Li2BaV2O7 in R32 by r²SCAN → electronic band gap at the r2SCAN level without SOC 3.91 eV
BaMg2Zr2O7 in I4/mmm by r²SCAN → electronic band gap at the r2SCAN level without SOC 3.69 eV
RbNiPaSe3 in Cmcm by r²SCAN → electronic band gap at the r2SCAN level without SOC 0.52 eV
Sr2Sc2O5 in C2/m by r²SCAN → electronic band gap at the r2SCAN level without SOC 4.14 eV
La2Zr2O7 in Cmc21 by r²SCAN → electronic band gap at the r2SCAN level without SOC 4.26 eV
ordered CeTa0.5Nb0.5N3 in P21/c by r²SCAN → electronic band gap at the r2SCAN level without SOC 0.44 eV
Na2LiAlH6 in R-3 by r²SCAN → electronic band gap at the r2SCAN level without SOC 3.61 eV
Cs2ZnPH in P21/m by r²SCAN → electronic band gap at the r2SCAN level without SOC 1.80 eV
LaCu4In in F-43m by r²SCAN → electronic band gap at the r2SCAN level without SOC 0.13 eV
C13H16BNO2 in C2/c by r²SCAN → electronic band gap at the r2SCAN level without SOC 3.92 eV
C5H4BaN2O5 in P-1 by r²SCAN → electronic band gap at the r2SCAN level without SOC 4.00 eV
Hf3N4 in Pnma by r²SCAN → electronic band gap at the r2SCAN level without SOC 1.37 eV [measured: Hf3N4 (cubic (c-Hf3N4), I-43d): band gap = 1.8 eV]
MgTiNi2Sb2 in I-42d by r²SCAN → electronic band gap at the r2SCAN level without SOC 0.44 eV [measured: MgTiNi2Sb2 (alloy, F-43m): band gap = 0.22 eV (thermal activation of electrical conductivity)]
Li3BiO(OH)4·2H2O in P-1 by r²SCAN → electronic band gap at the r2SCAN level without SOC 4.71 eV
Li6ZnO4 in P42/nmc by r²SCAN → electronic band gap at the r2SCAN level without SOC 4.34 eV
PdPtS2 in Pmna by r²SCAN → electronic band gap at the r2SCAN level without SOC 0.24 eV
CaZrO3 in R-3c by r²SCAN → electronic band gap at the r2SCAN level without SOC 4.47 eV
ordered Cs0.5Na0.5SnBr3 in R3 by r²SCAN → electronic band gap at the r2SCAN level without SOC 1.99 eV
C16H14N2OS2 in C2 by r²SCAN → electronic band gap at the r2SCAN level without SOC 2.08 eV
C10H13N5O4 in P21 by r²SCAN → electronic band gap at the r2SCAN level without SOC 3.85 eV
Tl2HfCl4F2 in C2/m by r²SCAN → electronic band gap at the r2SCAN level without SOC 4.24 eV
K2BaGeSe4 in I-42m by r²SCAN → electronic band gap at the r2SCAN level without SOC 2.10 eV
Cs2SCl4 in I4/mmm by r²SCAN → electronic band gap at the r2SCAN level without SOC 2.58 eV
Tl2NiPt3Se6 in P-3m1 by r²SCAN → electronic band gap at the r2SCAN level without SOC 0.10 eV
SrTe3O8 in P42/m by r²SCAN → electronic band gap at the r2SCAN level without SOC 2.98 eV
HgIn2S4 in Fd-3m by r²SCAN → electronic band gap at the r2SCAN level without SOC 0.93 eV [measured: band gap = 2.0 eV (spinel)]
ordered Zr0.5Ti0.5PdSn in Pm by r²SCAN → electronic band gap at the r2SCAN level without SOC 0.55 eV
Rb3AgF4 in Pmn21 by r²SCAN → electronic band gap at the r2SCAN level without SOC 2.88 eV
BaCaCdBi2 in Cmc21 by r²SCAN → electronic band gap at the r2SCAN level without SOC 0.45 eV
LaSnTe3 in C2/m by r²SCAN → electronic band gap at the r2SCAN level without SOC 0.18 eV
Na5LuW4O16 in I41/a by r²SCAN → electronic band gap at the r2SCAN level without SOC 4.98 eV
C30H37NO6 in P1 by r²SCAN → electronic band gap at the r2SCAN level without SOC 2.91 eV